revPBE+D3(BJ) predicts that the In$_{6}$SbAs$_{2}$P$_{3}$(10$\bar{1}$0) surface (P31m) (slab thickness = 19.5 Å) has a calculated lowest direct band-gap energy E$_{dir}$ of 0.596 eV.
PBEsol predicts that Pb4SnTe4S (C2/m) has a mass density of 7.915 g/cm3, an avg. NN distance r$_{NN}$ of 3.061 Å, a lattice parameter a of 14.77 Å, a unit-cell edge length b of 4.458 Å, a c of 10.90 Å and a ∠(a, c) of the conventional cell of 119.5 deg.
PBE predicts that the Fe$_{2}$PtPd(110) surface (Pmmm) (slab thickness = 8.7 Å) has a net magnetic moment μ of 1.69 μ_B/atom.
RPBE predicts that ordered CdS$_{0.2}$Se$_{0.8}$ (R3m) has a directionally averaged hole effective mass (harmonic mean) of 0.222 m₀.
HSE06 predicts that the ordered CuAl$_{0.5}$Ga$_{0.5}$O$_{2}$(11$\bar{2}$0) surface (P$\bar{3}$m1) (slab thickness = 7.4 Å) has a calculated electronic band gap of 2.31 eV. As measured, bulk CuAl0.5Ga0.5O2 (alloy, R-3m) has a band gap of 2.84 eV (optical absorption).
HSE06@PBE predicts that the ordered Sn$_{0.25}$Si$_{0.75}$(100) surface (C2/m) (d$_{slab}$ = 6.6 Å, hydrogen termination) has an IP of 5.07 eV.
HSE06@PBE predicts that the GaBP$_{2}$(11$\bar{2}$0) surface (P3m1) (slab thickness = 7.0 Å) has a calculated electronic band gap of 1.63 eV.
SevenNet-0 (machine-learned potential) predicts that MgCdZn$_{4}$O$_{6}$ (Cm) has a shear modulus (VRH average) of 35.66 GPa, an E$_{Hill}$ of 97.52 GPa, a highest Γ-point phonon frequency of the simulation cell of 542.9 cm⁻¹ and a ΔE$_{mix}$ vs. Cmc21 MgZn$_{2}$O$_{3}$ and Cmc21 CdZn$_{2}$O$_{3}$ of 8.655 meV atom⁻¹.
PBE+D3(BJ) predicts that neutral antisite sulfur on the chlorine sublattice in NbS$_{2}$Cl$_{2}$ (C2/m) (30-site supercell) has a calculated widest band gap in the vicinity of the Fermi level of 0.798 eV and a calculated energy gap between occupied and unoccupied states of 0.185 eV. Experimentally, undoped NbS2Cl2 (C2/m) has a band gap of 1.89 eV (single crystal, 298 K, indirect, optical absorption).
PBEsol gives CsRbAgSbI6 (P4mm) a mass density of 4.801 g/cm3, an avg. NN distance r$_{NN}$ of 3.133 Å, a lattice parameter a of 5.891 Å, a c of 12.05 Å, a Cs–neighbour distance averaged over the 12 closest atoms of 4.203 Å and a Rb–neighbour distance averaged over the 12 closest atoms of 4.245 Å.
PET-OMat-S (machine-learned potential) gives ordered Ga$_{0.25}$Al$_{0.75}$Sb$_{0.75}$As$_{0.25}$ (Amm2) a bulk modulus B$_{0}$ of 51 GPa.
BLYP predicts that nitrogen-site oxygen in TaNbCN (P3m1) (dopant: O, 11.1%) has a density of states N(E) averaged over approximately E$_{F}$ ± 0.4 eV of 0.472 states/eV per atom.